ScAsSe$_{2}$Te (R3m, no. 160), two-dimensional crystal, 1L / optB88-vdW / computed smallest direct gap: 1.272 eV
(010)-oriented Li$_{3}$Ga$_{2}$AlO$_{6}$ surface (C2/m, no. 12), 4.3 Å thick film / HSE06@PBE / computed smallest direct gap: 3.704 eV
MgSiN$_{2}$ (P3m1, no. 156) / PBE0@PBE / computed smallest direct gap: 3.558 eV; vs measured: MgSiN2 (Pna21): smallest direct gap = 6.35 eV (film, optical transmittance)
ScInN$_{2}$ (R-3m, no. 166) / PW91 / computed smallest direct gap: 2.619 eV
(100)-oriented SiGe surface (I-4m2, no. 119), H-terminated 3.9 Å slab / PBE0@PBE / computed smallest direct gap: 3.461 eV
(100)-oriented rutile SnO$_{2}$ surface, 9.7 Å thick film / HSE06@PBE / computed smallest direct gap: 2.924 eV; vs measured: bulk SnO2 (rutile, P42/mnm): band gap = 3.7 eV (0 K)
(11-20)-oriented GaBN$_{2}$ surface (R3m, no. 160), 7.2 Å thick film / HSE06@PBE / computed smallest direct gap: 3.126 eV
MoCr$_{2}$Si$_{6}$ (C222, no. 21) / r2SCAN meta-GGA / computed smallest direct gap: 0.622 eV
SnZrF6 (P2/c), sheet, 1 layer / PBE0@PBE / computed smallest direct gap: 7.101 eV
InGa2P3 (Imm2), (010) surface, 11.8 Å film / HSE06@PBE / computed smallest direct gap: 2.203 eV
Ga$_{4}$Se$_{3}$S (Cm, no. 8), two-dimensional crystal, 1L / GLLB-SC / computed smallest direct gap: 3.510 eV
(10-10)-oriented alpha-NaS surface, 4.4 Å thick film / HSE06@PBE / computed smallest direct gap: 2.467 eV
InGaS3 (C2/m) / r2SCAN meta-GGA / computed smallest direct gap: 1.340 eV; vs measured: InGaS3 (P61): band gap = 2.73 eV (imaging spectroscopic ellipsometry)
BiInSe$_{3}$ (R3m, no. 160), two-dimensional crystal, N = 3 layers / HSE06@PBE / computed smallest direct gap: 1.194 eV
InGaAlN$_{3}$ (P3m1, no. 156) / PBE0@PBE / computed smallest direct gap: 2.458 eV
(100)-oriented Pb$_{2}$SnSe$_{2}$Te surface (Imm2, no. 44), 4.4 Å thick film / GGA-PBEsol / computed smallest direct gap: 1.006 eV
(11-20)-oriented BAlNP surface (R3m, no. 160), 6.3 Å thick film / WC / computed smallest direct gap: 1.633 eV
(10-10)-oriented 2H-SiC surface (P6$_{3}$mc, no. 186), H-terminated 10.7 Å slab / GGA-PBE / computed smallest direct gap: 3.043 eV; vs measured: bulk SiC (3C, F-43m): smallest direct gap = 6.0 eV (298 K)
monoclinic Sb₄SeSTe₄ (Pm, no. 6), 2D sheet, 1 monolayer / DFT-LDA / computed smallest direct gap: 0.887 eV
GaS (R-3m), sheet, 1 layer / r2SCAN+D3(BJ) / computed smallest direct gap: 3.037 eV; vs measured: GaS (3-layer polytype, R-3m): band gap = 2.55 eV (film, room-temperature photoluminescence)
(001)-oriented anticotunnite Na$_{2}$S surface, 16.6 Å thick film / r2SCAN meta-GGA / computed smallest direct gap: 2.490 eV
InGaSe$_{2}$ (Pmn2$_{1}$, no. 31) / HSE06@PBE / computed smallest direct gap: 1.131 eV
GeSb2Te4 (R-3m), (0001) surface, 12.9 Å film / GGA-PBE (remark: doubtful) / computed smallest direct gap: 0.387 eV
cuprite-type Ag2O (Pn-3m), (111) surface, 5.4 Å film / HSE06+D3(BJ)-ATM / computed smallest direct gap: 1.670 eV; vs measured: bulk Ag2O (Pn-3m): band gap = 1.2 eV (approximate value)